Computed values

Compound & Space group & Case & Theory & Remark & Result & experiment \\
\hline
ordered CrP0.5As0.5 & P-6m2, hexagonal & under an applied pressure of 6 GPa & rSCAN & - & DOS near E_F (about ±0.2 eV) 0.516 states/eV per atom; average Fermi velocity 4.634 10⁵ m/s; electron spin polarization in an energy window around E_F 28.52 %; maximum spin magnetic moment on a single atom 2.486 Bohr magnetons & - \\
ordered Sn0.5Si0.5O2 & F-43m, cubic & - & MACE-MPA-0+D3(BJ) (machine-learned potential) & - & Hill shear modulus 24.69 GPa; VRH Young's modulus 68.58 GPa; elastic constant C11 118.5 GPa; elastic constant C12 95.19 GPa; elastic constant C44 40.61 GPa; Hill-averaged Poisson ratio 0.389 & - \\
AlInZn2O5 & P63/mmc, hexagonal & (0001) biaxial strain, ε = +1% & r2SCAN+rVV10 & - & mean atomic volume 11.4 Å³ per atom & - \\
SbB3N4 & Pmm2, orthorhombic & cell parameters taken from AlB3N4 & r²SCAN & - & calculated bandgap energy 0.00 eV & - \\
AgInOS & P3m1 & at 1 GPa & GGA-PBE & - & volume change -1.477 % & - \\
rock-salt indium(III) nitride & Fm-3m, cubic & - & GGA-PBEsol & - & Hill shear modulus 105.8 GPa; VRH Young's modulus 265.7 GPa; total energy per atom referenced to the wurtzite (B4) structure 167.8 meV/atom; Hill-averaged Poisson ratio 0.256; longitudinal sound velocity v_l (polycrystalline) 6.139 km/s; shear sound speed (polycrystalline) 3.515 km/s & - \\
VCr2As2I2 & C2/m, monoclinic & +1.6% axial strain in the [001] direction & GGA-PBEsol & - & net magnetic moment μ 1.27 Bohr magnetons per atom & - \\
CrLa2O4 & I4/mmm, tetragonal & - & PET-OMat-S (machine-learned potential) & - & lowest ω_opt(Γ) (< 0 if imaginary) -72.17 cm-1 & - \\
gallium(II) selenide (GaSe) & - & nanosheet & GLLB-SC & - & calculated minimum direct energy gap 3.055 eV & - \\
TaBiCa2O6 & I4/m, tetragonal & - & LDA & - & unit cell dimension a 5.706 Å; lattice parameter c 8.360 Å; crystal density 6.906 g/cm3; average distance from each atom to its closest neighbor 2.094 Å & - \\
PtRuW2 & Pmm2, orthorhombic & - & SevenNet-l3i5 (machine-learned potential) & - & mean atomic volume 15.3 Å³ per atom & - \\
Ru2AlKO6 & Imm2, orthorhombic & (001) biaxial strain, ε = -0.5% & LDA & - & E(ε) − E(0) 0.469 meV/atom; mean in-plane stress σ_∥ (positive = tensile) -1.532 GPa & - \\
HgCs2Te & Fm-3m, cubic & - & r²SCAN & - & mean atomic volume 45.6 Å³ per atom & - \\
HfSSe & P3m1, trigonal & ε_biax = +1% in the (0001) plane, all other strains zero & MACE-MPA-0+D3(BJ) (machine-learned potential) & without LO-TO splitting & highest Γ-point phonon frequency 300 cm-1 & - \\
tetragonal PbTiO3 & P4mm & - & GGA-PBEsol & - & static dielectric constant ε_0 77.4 & static permittivity 203 (eps33, constant stress, poled) \\
wurtzite silicon carbide & - & -1.5% axial strain in the [0001] direction & LDA & without LO-TO splitting & highest Γ-point phonon frequency 871 cm-1 & unstrained SiC (3-layer polytype, F-43m): highest zone-centre phonon 795 cm⁻¹ (Raman) \\